[DFT (PBEsol)] rhombohedral Sr₄SnS₅ (#166): θ_D from elastic constants = 320.4 K
[PET-OMat-S (machine-learned potential)] tetragonal lanthanum oxyselenide (La₂O₂Se) (#139), under biaxial strain of -0.5% in the (001) plane: volume per atom = 20.7 Å³/atom [experimental value: unstrained La2O2Se (P-3m1): volume = 20.44 Å³/atom (diffraction)]
[DFT (PBEsol)] hexagonal SrMgGa₄ (#187): frequency of the lowest Γ-point optical mode (negative values denote imaginary frequencies) = 84.02 cm⁻¹
[PET-MAD-S 1.6 (machine-learned potential)] tetragonal Ni₄SeO₃ (#121): volume per atom = 11.6 Å³/atom
[rVV10] monoclinic HfCl₂IBr (#7) (remark: doubtful): electron effective mass m* = 1.95 mₑ
[hybrid DFT (HSE06)] cubic Nb₆PtAu (#200): calculated bandgap = 0.00 eV
[DFT (PBEsol)] rhombohedral ScInAl₂N₄ (#166), under biaxial strain of -1.2% in the (0001) plane: volume per atom = 9.9 Å³/atom
[PBEsol0] cubic nickel germanate (Ni₂GeO₄) (#227), (001) biaxial strain, ε_∥ = +2%, ε_⊥ = 0: magnetic moment per atom = 0.57 μ_B/atom
[BEEF-vdW] tetragonal Ga₃AlP₄ (#115), under biaxial strain of -0.75% in the (001) plane: volume per atom = 20.8 Å³/atom
[HSEsol] cubic TaV₂Ru (#216): density of states N(E) averaged over approximately E_F ± 0.2 eV = 0.549 states/eV per atom, Fermi-surface average of v_F = 5.038 10⁵ m/s
[hybrid DFT (HSE06)] rhombohedral MnCoF₆ (#148) (remark: not the ground state): volume per atom = 12.7 Å³/atom
[DFT (PBEsol)] cubic B₄AsP₃ (#215): directional harmonic mean hole mass ⟨1/m_h*⟩⁻¹ = 0.277 mₑ, VRH shear modulus G = 152.8 GPa, E_Hill = 348.8 GPa, maximum zone-centre vibrational frequency of the computational cell = 783.4 cm⁻¹, ΔE_mix vs. F4̄3m BP and F4̄3m BAs = 12.14 meV atom⁻¹, Poisson's ratio (Voigt–Reuss–Hill average) = 0.141
[hybrid DFT (HSE06)] tetragonal LiAg₂SO₄F (#111): ρ_calc = 4.718 g/cm3, average nearest-neighbour interatomic distance = 1.836 Å, unit-cell parameter a = 4.611 Å, lattice parameter c = 5.590 Å, average distance d_avg from Ag to the 6 nearest atoms = 2.490 Å, average distance d_avg from Li to the 6 nearest atoms = 2.399 Å
[hybrid DFT (HSE06)] tetragonal Cu₅AuIn₂ (#139) (remark: doubtful: it includes the strain energy of another functional's geometry): ΔH_f = -0.06 eV atom⁻¹
[mTASK] orthorhombic Ca₂CdZnTe₂Se₂ (#25): calculated minimum direct band gap = 2.832 eV
[DFT (PBEsol)] rhombohedral Zn₃MoO₆ (#146): elastic constant C13 = 48.51 GPa, elastic constant C33 = 178.2 GPa, elastic constant C44 = 24.03 GPa, Poisson's ratio (Voigt–Reuss–Hill average) = 0.360, v_L (polycrystal) = 5.018 km/s, polycrystalline transverse sound velocity = 2.344 km/s